Simulation summary

According to PET-OMAD-S (machine-learned potential), MoSiC2 [No. 186] has a bulk modulus of 211 GPa.
At the PBEsol level, a 2D slab of Al2TeSe shows an ionization energy of 5.6 eV.
According to r²SCAN, an As atom occupying a S lattice site in NbLi3S4 [No. 215] (doped with 12.5% arsenic) (remark: doubtful) has a change in volume per atom of 1.083 %.
At the r²SCAN level, a Bi atom occupying a Se lattice site (site 4 of 5) in a sheet of Sn3SSe5 (1 out of 15) shows a substitution energy of 2.0 eV.
Measurements on TiPt3 (Pm-3m) find a volume of 14.80 Å³/atom (diffraction). At the PET-OMAD-S (machine-learned potential) level, L12 TiPt3 [Pm-3m] shows a volume of 15 Å³/atom.
At the PBE level, Pb substituting for Bi in Cu3BiS3 [P212121] (1 in 4) shows a lattice constant a of 6.899 Å, a lattice constant b of 7.837 Å, a lattice constant c of 10.24 Å, a mean distance from the doped site to its 3 nearest neighbours of 2.776 Å and a change in volume per atom of 0.051 %.
According to PBEsol, CoMn2(001) surface [No. 69] (18.0 Å slab) has a surface energy of 3.3 J/m2.
According to PBEsol, a neutral O interstitial defect in galena (PbS) [No. 225] (32-atom supercell, S-rich conditions) (remark: doubtful: it includes the strain energy of another functional's geometry) has a formation energy of -0.6 eV.
At the HSE06 level, an Au atom occupying a Zn lattice site (site 2 of 2) in Al3InZn2O8 [No. 8] (1 out of 4) (remark: doubtful) shows a calculated widest gap near the Fermi level of 1.509 eV.
In the lab, InP (F-43m) shows a surface energy of 0.86 J/m² ((110) face, fracture surface energy). At the PBE level, wurtzite InP(10-10) surface (10.9 Å slab) shows a surface energy of 0.5 J/m2.
At the r²SCAN level, the (11-20) surface of Ge3C [R3m] (3.6 Å film) shows an ionization energy of 4.8 eV.
According to rev-vdW-DF2, neutral antisite S on the Te sublattice in WNbS2Te2 [No. 187] (24-atom supercell, elemental reference states) (remark: doubtful: it includes the strain energy of another functional's geometry) has a formation energy of -1.9 eV.